- BaSrHfTiO6 (F-43m), -0.75% biaxial strain in the (001) plane: r2SCANh computed band gap 3.80 eV
- ordered Cd0.5Zn0.5O (#160), lattice parameters set to MgZnO2 values: r2SCAN+rVV10 computed band gap 0.27 eV
- Re2CoSi (#216): r²SCAN computed band gap 0.00 eV
- HfTiSnSiO8 (I-4m2): GGA-PBE computed band gap 2.65 eV
- 2H-tungsten(IV) telluride (#194): rev-vdW-DF2 computed band gap 0.75 eV; vs lab value: WTe2 (1T'): band gap = 0.06 eV (monolayer, film, epitaxial, approximate, spin-orbit gap, STS and ARPES)
- BaCdPF (P4/nmm), +4.5% biaxial strain in the (001) plane, other dimensions held: HSE06@PBE computed band gap 1.63 eV
- Sc3In2Al3N8 (Cm): B3LYP computed band gap 3.48 eV
- rock-salt SrO (Fm-3m): WC computed band gap 3.20 eV; vs lab value: band gap = 6.0 eV (NaCl type, approximate)
- Nb3CrN4 (#44), at 3 gigapascals: GGA-PBEsol computed band gap 0.00 eV
- RuCo2Si6 (#164): LAK computed band gap 0.00 eV
- TaPtS3Se, 2D slab, +2% equibiaxial in-plane strain: GGA-PBEsol computed band gap 0.00 eV
- bismuth oxyselenide (#139), biaxial ε_∥ = +1.6%, (110) plane: SCAN computed band gap 0.69 eV
- 14H-carborundum, biaxial ε_∥ = -3.6%, (0001) plane: GGA-PBE computed band gap 1.53 eV; vs lab value: unstrained SiC (6H, P63mc): band gap = 3.02 eV (indirect)
- WFe (#65), biaxial ε_∥ = -2.4%, (001) plane: WC computed band gap 0.00 eV
- ordered RuGe0.5Si0.5 (#4), [010] axis strained uniaxially by +1.5%: HSE (remark: doubtful: the step to a band edge, which was taken from another method's bands, may not hold here) computed band gap 0.54 eV; vs lab value: unstrained RuGe0.5Si0.5 (alloy, P213): band gap = 0.2 eV (electrical transport)
- Pt4Ni4Pd3Si5 (#6): GGA-PBE computed band gap 0.00 eV
- rutile SnO2 (P42/mnm), started as Pnnm: GW (G₀W₀@PBE) computed band gap 1.86 eV; vs lab value: band gap = 3.6 eV (bulk)
- WMo (Amm2), -0.75% uniaxial strain along [010]: r²SCAN computed band gap 0.00 eV
- tetragonal zirconium oxide sulfide (#129), [110] axis strained uniaxially by -1%: PBE0 computed band gap 2.20 eV
- Ag5CuSn2 (#25), biaxial ε_∥ = -3%, (001) plane: GGA-PBE computed band gap 0.00 eV
- ScInAl2O6 (R3): r²SCAN computed band gap 4.47 eV
- ordered In0.5Ga0.5Se (#160), biaxial ε_∥ = -2.4%, (0001) plane: r2SCAN+D3(BJ) computed band gap 1.30 eV
- Mg2CdHgTe4 (#8), biaxial ε_∥ = -1.5%, (001) plane: GGA-PBEsol computed band gap 0.93 eV
- CaMg2Sb2 (#164), biaxial ε_∥ = +0.75%, (0001) plane: HSE06@PBE computed band gap 1.24 eV